Formula & Symmetry & System & Method & Result & observed \\
\hline
trigonal As$_3$B$_2$Ga$_2$Sb & P3m1, #156 & - & LDA & DOS within ~0.2 eV of E$_F$ 0.177 states/eV per atom & - \\
thiourea (CH4N2S) & Pnma & -1.2% uniaxial strain along [001] & HSE06+D3 & volume per atom 10.8 A^3/atom & unstrained CH4N2S (Pnma): volume 11.27 Å³/atom (diffraction) \\
monoclinic Al$_3$Fe$_2$Ga & C2, #5 & - & B1WC & computed lowest direct band-gap energy E$_{dir}$ 1.410 eV & - \\
LiCd2GaTe4 & I-4 & - & PBEsol & lowest Γ-point phonon frequency excluding acoustic modes (imaginary reported as negative) 38.71 cm-1 & - \\
hexagonal PPtY & P-6m2, #187 & - & PET-OMat-S (machine-learned potential) & heat of formation -1.37 eV/atom & - \\
Ag3Cd2SbO6 & C2/m & - & MACE-MPA-0 (machine-learned potential) & heat of formation -0.99 eV/atom & - \\
Ir3Co4 & R3m & -1% uniaxial strain along [1-100] & PET-OMat-S (machine-learned potential) & volume per atom 12.7 A^3/atom & - \\
Ti3Co5 & Cmmm & -0.5% uniaxial strain along [001] & r²SCAN & DOS within ~0.2 eV of E$_F$ 0.534 states/eV per atom; spin polarization near E$_F$ 5.80 %; highest spin magnetic moment among all atomic sites 1.198 Bohr magnetons & - \\
triclinic C$_5$H$_6$N$_2$O$_4$ & P-1, #2 & +3% biaxial strain in (010), no Poisson relaxation & HSE06+D3 & computed band-gap energy 4.99 eV & - \\
TiMnPd6 & P4/mmm & - & PBEsol & DOS within ~0.2 eV of E$_F$ 0.761 states/eV per atom; spin polarization near E$_F$ 17.97 %; highest spin magnetic moment among all atomic sites 3.837 Bohr magnetons & - \\
orthorhombic Lu$_2$SSe$_2$ & Immm, #71 & +2% [001] uniaxial strain & HSE06 & computed band-gap energy 1.80 eV & - \\
monoclinic Ba$_2$CCl$_2$N$_2$ & C2/m, #12 & - & PBEsol & electron effective mass 0.48 m_e & - \\